Simulation summary

According to DFT-PBEsol, ScIn2Cu3O6 (C2/m) has an enthalpy of formation of -1.58 eV atom⁻¹.
According to DFT-PBE, orthorhombic ordered Zr0.5Ti0.5Si (Pmn21, No. 31) has an enthalpy of formation of -0.84 eV atom⁻¹.
At the DFT-PBEsol level, V3Mn3Sn2 (P-6m2) shows an enthalpy of formation of -0.02 eV atom⁻¹.
According to SevenNet-0 (machine-learned potential), rhombohedral BePdF6 (R-3, No. 148) has an enthalpy of formation of -1.84 eV atom⁻¹.
At the PET-OMat-S (machine-learned potential) level, trigonal CdSnP2 (P3m1, No. 156) shows an enthalpy of formation of -0.04 eV atom⁻¹. As measured, CdSnP2 (I-42d) has a formation enthalpy of -89.8 kJ/mol.
According to vdW-DF-C09, tetragonal Ga2Te5 (I4/m, No. 87) has an enthalpy of formation of -0.22 eV atom⁻¹.
According to PET-MAD-S 1.6+D3(BJ) (machine-learned potential), InN (F-43m) has an enthalpy of formation of -0.15 eV atom⁻¹. As measured, InN (P63mc) has a formation enthalpy of -17 kJ/mol (298 K, Barin thermochemical tables).
According to DFT-PBEsol, a nanosheet of Al4InGaSe6 has an enthalpy of formation of -0.62 eV atom⁻¹.
According to DFT-r2SCAN, monoclinic TiTaV2O8 (P2/m, No. 10) (remark: doubtful: it includes the strain energy of another functional's geometry) has an enthalpy of formation of -2.93 eV atom⁻¹.
At the DFT (LDA) level, trigonal Hf3SnSe8 (P-3m1, No. 164) shows an enthalpy of formation of -1.08 eV atom⁻¹.
According to WC, orthorhombic ordered Ba0.5Ca0.5FCl (Imma, No. 74) has an enthalpy of formation of -3.39 eV atom⁻¹.
At the DFT-r2SCAN level, cubic TiSiO4 (F-43m, No. 216) shows an enthalpy of formation of -3.09 eV atom⁻¹.
At the PET-MAD-S 1.6 (machine-learned potential) level, α-KHF2 (I4/mcm, No. 140) shows an enthalpy of formation of -2.44 eV atom⁻¹. Experiment gives it a formation enthalpy of -927.7 kJ/mol, or -2.404 eV/atom (298.15 K).
According to DFT-PBE, Nb2AsP (Imm2) (remark: doubtful: it includes the strain energy of another functional's geometry) has an enthalpy of formation of -0.86 eV atom⁻¹.
At the PET-OMAD-S+D3(BJ) (machine-learned potential) level, monoclinic Ga4Al2PN5 (C2, No. 5) shows an enthalpy of formation of -0.72 eV atom⁻¹.
At the MACE-MPA-0 (machine-learned potential) level, Ti4HfRuC2N4 (C2) shows an enthalpy of formation of -1.19 eV atom⁻¹.
According to PBE+D3, monoclinic Mg2ZnAl2Si3N8 (Pm, No. 6) (remark: doubtful: it includes the strain energy of another functional's geometry) has an enthalpy of formation of -1.04 eV atom⁻¹.
At the rev-vdW-DF2 level, trigonal ZrSiC2 (P3m1, No. 156) (remark: doubtful: it includes the strain energy of another functional's geometry) shows an enthalpy of formation of -0.07 eV atom⁻¹.
According to PBE+rVV10L, a sheet of In3Al2GaSe6 (remark: doubtful: it includes the strain energy of another functional's geometry) has an enthalpy of formation of -0.52 eV atom⁻¹.
According to DFT-r2SCAN, trigonal NaLi2Cu3Cl6 (P31m, No. 157) (remark: doubtful: it includes the strain energy of another functional's geometry) has an enthalpy of formation of -1.29 eV atom⁻¹.
At the MACE-MPA-0 (machine-learned potential) level, rhombohedral ordered K0.75Li0.25NbO3 (R3m, No. 160) shows an enthalpy of formation of -2.59 eV atom⁻¹.
At the DFT-r2SCAN level, rhombohedral ScAlInGaO6 (R3, No. 146) shows an enthalpy of formation of -2.72 eV atom⁻¹.
According to WC, triclinic CoNiCd2Sb8 (P-1, No. 2) has an enthalpy of formation of 0.05 eV atom⁻¹.
At the DFT (LDA) level, orthorhombic Sb2NbAsO10 (Amm2, No. 38) shows an enthalpy of formation of -1.62 eV atom⁻¹.